Task: estimate the MS2 result for L11 PtCu (-1% biaxial strain in the (0001) plane).
Answer: computed band gap Eg 0.0 eV

Task: estimate the r2SCAN+rVV10 result for trigonal selenium (-3.6% biaxial strain in the (0001) plane) (remark: doubtful: it relaxed to a cell whose proportions differ from the given one's by over 8%).
Answer: computed band gap Eg 0.8 eV
As measured, unstrained Se (hexagonal, P3121) has a band gap of 1.74 eV (300 K, direct).

Q: What does HSE06@PBE give for Mo1 S2 Se6 W3 (space group Pm) (+3% uniaxial strain along [010], other dimensions held)?
A: The computed band gap Eg is 1.3 eV.

Q: What does PBEsol give for Ag1 Al4 Cu2 Ni1 (space group Pmmm)?
A: The computed band gap Eg is 0.0 eV.

Task: estimate the HSE03 result for Ge1 O8 Si2 Sn1 (space group Cmmm) (-0.8% biaxial strain in the (001) plane).
Answer: computed band gap Eg 3.9 eV

Task: estimate the r2SCAN+rVV10 result for hexavanadium tridecaoxide (V6O13) (space group C2/m).
Answer: computed band gap Eg 0.0 eV
Measurements on V6O13 (phase not stated) find a band gap of 0.12 eV (100 K, insulating phase, approximate, angle-integrated photoemission gap, soft X-ray photoemission).

Task: estimate the HSEsol result for a 2D sheet of gallium(II) sulfide (GaS).
Answer: computed band gap Eg 3.5 eV

Q: What does r2SCAN+D3(BJ) give for ferroelectric lithium niobate (-2% uniaxial strain along [1-100])?
A: The computed band gap Eg is 4.0 eV.
In experiments on unstrained LiNbO3 (R3c), the optical gap is 3.72 eV (single crystal, nominally pure, congruent composition (Li-deficient), optical transmission edge).

Task: estimate the vdW-DF-cx result for Bi1 Li2 N1 Pb1 (space group P4mm).
Answer: computed band gap Eg 0.0 eV

Q: What does PBEsol give for Bi1 O6 Pb2 Sc1 (space group Fm-3m) (remark: doubtful)?
A: The computed band gap Eg is 2.0 eV.

Q: What does GW (G0W0@PBE) give for rock-salt lead telluride (space group Fm-3m)?
A: The computed band gap Eg is 1.1 eV.
When it is measured, the band gap is 0.29 eV (powder, diffuse reflectance).

Q: What does PBEsol give for Ga4 S1 Se2 Te1 (space group Cm) (-2.4% biaxial strain in the (001) plane)?
A: The computed band gap Eg is 0.3 eV.